First-principles data

Task: estimate the HSE06 result for CsRbH4N2 [Pm].
Answer: computed E_gap 3.3 eV

Task: estimate the HSE12 result for montroydite (HgO) [Pnma] (+2.25% shear strain between [100] and [001]).
Answer: computed E_gap 3.0 eV
When unstrained HgO (Pnma) is measured, the band gap is 2.2 eV (at an unstated temperature).

Task: estimate the HSE06 result for Cd4MgBeS2Se4 [Cm].
Answer: computed E_gap 2.0 eV

Q: What does HSE06 give for Ta2WMoC4 [Pmm2]?
A: The computed E_gap is 0.0 eV.

Task: estimate the HSE06 result for MgTiN2 [I41/amd] (in the MgTaN2 lattice).
Answer: computed E_gap 0.9 eV

Task: estimate the DSH result for Rb4Pd2As3P [Pm].
Answer: computed E_gap 1.9 eV

Task: estimate the PBEsol result for Co5Pd [P-3m1].
Answer: computed E_gap 0.0 eV

Q: What does HSE06 give for alpha-SnS?
A: The computed E_gap is 1.4 eV.
When SnS (Pnma) is measured, the band gap is 1.1 eV (herzenbergite, indirect).

Task: estimate the HSE06 result for hexagonal CdS (-2% [11-20] uniaxial strain).
Answer: computed E_gap 1.9 eV
In the lab, unstrained CdS (P63mc) shows a band gap of 2.41 eV.

Q: What does HSE06 give for LuGaAl2O6 [R3m]?
A: The computed E_gap is 4.6 eV.

Task: estimate the HSE03 result for Ga3P2Sb [I-4m2] (+2.4% biaxial strain in the (001) plane).
Answer: computed E_gap 1.0 eV
Experimentally, Ga3P2Sb (alloy, F-43m) has a band gap of 1.7 eV (film, spectroscopic ellipsometry).

Q: What does r²SCAN give for alpha-Si3N4 [P31c]?
A: The computed E_gap is 5.3 eV.
Measurements on it find an optical gap of 5.6 eV (powder, diffuse reflectance edge).